First-principles data

formula & symmetry & case & experimental value & functional & remark & result \\
\hline
rhombohedral ordered Ga$_{0.6}$Al$_{0.4}$P$_{0.8}$As$_{0.2}$ & No. 160 & - & - & r2SCAN meta-GGA & without LO-TO splitting & maximum zone-center phonon frequency (no LO-TO splitting) 460 cm⁻¹ \\
rhombohedral ordered In$_{0.4}$Sc$_{0.6}$N & No. 160 & - & - & r2SCAN meta-GGA & - & lowest zone-center optical phonon frequency (negative if imaginary) 53.84 cm⁻¹; orientationally averaged electronic relative permittivity ε$_r$,∞ 6.324; n$_∞$ (orientational average) 2.515 \\
orthorhombic Ga$_2$AlPSb$_2$ & No. 44 & - & - & r2SCAN meta-GGA & without LO-TO splitting & maximum zone-center phonon frequency (no LO-TO splitting) 376 cm⁻¹ \\
rhombohedral ordered Sn$_{0.5}$Ge$_{0.2}$Si$_{0.3}$ & No. 160 & at 1 gigapascals & - & r2SCAN meta-GGA & - & D(E) averaged from about 0.2 eV below to about 0.2 eV above E$_F$ 0.122 states/eV per atom \\
orthorhombic NbCuNi$_6$ & No. 65 & (001) in-plane biaxial strain of -1% & - & r2SCAN meta-GGA & without LO-TO splitting & maximum zone-center phonon frequency (no LO-TO splitting) 286 cm⁻¹ \\
monoclinic Na$_2$ThBrCl$_5$ & No. 8 & - & - & HSE06+D3(BJ) & doubtful & directionally averaged hole effective mass (harmonic mean) 2.076 mₑ \\
trigonal Mo$_3$SnS$_7$Te & No. 156 & -0.5% axial strain in the [1-100] direction & - & r²SCAN+D3(BJ) & - & lowest zone-center optical phonon frequency (negative if imaginary) 16.22 cm⁻¹ \\
tetragonal AuLiCuPSe$_4$ & No. 82 & - & - & HSE06 hybrid DFT & - & CBM effective mass 0.17 mₑ \\
Ta3Nb4 & I4/mmm & -1.6% biaxial strain in the (001) plane & - & r²SCAN+SOC & - & theoretical E$_g$ 0.00 eV \\
tetragonal Mo$_3$CuAl$_4$ & No. 123 & - & - & DFT (PBEsol) & without LO-TO splitting & maximum zone-center phonon frequency (no LO-TO splitting) 368 cm⁻¹ \\
TiTaCr4 & F-43m & +2% biaxial strain in the (110) plane & - & HSE06 hybrid DFT & - & theoretical E$_g$ 0.00 eV \\
monoclinic ordered In$_{0.75}$Ga$_{0.25}$As$_{0.25}$P$_{0.75}$ & No. 6 & - & - & HSE06 hybrid DFT & - & ρ 4.846 g/cm³; average nearest-neighbor distance ⟨d$_{NN}$⟩ 2.478 Å; lattice parameter a 5.849 Å; b-axis length 4.121 Å; cell parameter along the c axis 8.273 Å; lattice angle β of the conventional cell 90.07 deg \\
tetragonal TiSiO$_4$ & No. 82 & (001) in-plane biaxial strain of +1.5% & - & HSE06 hybrid DFT & - & theoretical E$_g$ (direct) 6.026 eV \\
trigonal HfMoS$_3$Te & No. 156 & at 2 gigapascals & - & LDA (VWN) & - & D(E) averaged from about 0.2 eV below to about 0.2 eV above E$_F$ 0.634 states/eV per atom \\
Ga3Al2N4P & Cm & +2% biaxial strain in the (010) plane, other dimensions held & - & HSE06 hybrid DFT & - & theoretical E$_g$ (direct) 1.014 eV; energy relative to the unstrained structure 12.34 meV atom⁻¹; ⟨σ$_∥$⟩ (tension positive) 7.671 GPa \\
W2Al & I4/mcm & - & - & DFT-LDA & - & D(E) averaged from about 0.4 eV below to about 0.4 eV above E$_F$ 0.690 states/eV per atom \\
CsCl-type RhAl & - & - & - & PET-OMat-S (machine-learned potential) & - & volume 13.5 Å^3/atom \\
cubic antiperovskite Mg$_3$NSb & - & - & Mg3NSb (Pm-3m): smallest direct gap 1.3 eV (film, 295 K, optical absorption onset) & TASK & - & theoretical E$_g$ (direct) 2.057 eV \\
tetragonal RhAg$_4$ & No. 87 & -1.2% axial strain in the [001] direction & - & HSE06 hybrid DFT & - & volume 16.7 Å^3/atom \\
rhombohedral K$_2$H$_6$SiO$_6$ & No. 148 & - & - & RPA@r²SCAN & - & heat of formation -1.64 eV/atom \\
Cu2Al3GaO8 & R-3m & - & - & r2SCAN meta-GGA & - & net magnetization 0.14 μB/atom \\
AgCuCdSnSe3S & P1 & - & - & HSE06 hybrid DFT & - & heat of formation -0.47 eV/atom \\
Si2Te3S & Cm & - & - & optPBE-vdW & - & CBM effective mass 0.57 mₑ \\
monoclinic AuGaSe$_2$O$_8$ & No. 12 & - & - & HSE12s & - & theoretical E$_g$ (direct) 3.414 eV \\
tetragonal BaMgSiSn$_2$ & No. 119 & - & - & HSE06 hybrid DFT & - & volume 28.6 Å^3/atom \\
hexagonal LiBa$_2$AgP$_2$ & No. 187 & - & - & r2SCAN meta-GGA & - & ρ 4.835 g/cm³; average nearest-neighbor distance ⟨d$_{NN}$⟩ 2.866 Å; lattice parameter a 4.500 Å; cell parameter along the c axis 8.841 Å; average P-site bond length (3 nearest neighbors) 2.598 Å \\
tetragonal Ir$_5$Rh$_3$ & No. 123 & - & - & r2SCAN meta-GGA & - & volume 14.0 Å^3/atom \\
rhombohedral ordered In$_{0.2}$Al$_{0.8}$P & No. 160 & - & - & rev-vdW-DF2 & - & CBM effective mass 0.34 mₑ \\
orthorhombic SiC & No. 44 & (100) in-plane biaxial strain of +1.6% & unstrained SiC (6H, P63mc): thermal conductivity 4.9 W/(cm K) (298 K) & DFT (PBEsol) & - & lowest zone-center optical phonon frequency (negative if imaginary) 251.9 cm⁻¹; lattice thermal conductivity (κ$_{xx}$ + κ$_{yy}$ + κ$_{zz}$)/3 at room temperature 175.6 W/m·K; average κ$_L$ at room temperature (isotopically pure) 189.9 W/m·K \\
hexagonal Ti$_4$AuAsC$_2$ & No. 187 & - & - & OFR2 & - & D(E) averaged from about 0.2 eV below to about 0.2 eV above E$_F$ 0.707 states/eV per atom \\
BaBO3 & P1 & at 4.5 GPa & - & r2SCAN meta-GGA & - & static dielectric constant κ 8.1 \\
In5As3Sb2 & R3m & - & - & vdW-DF3-opt1 & doubtful: it includes the strain energy of another functional's geometry & heat of formation -0.12 eV/atom \\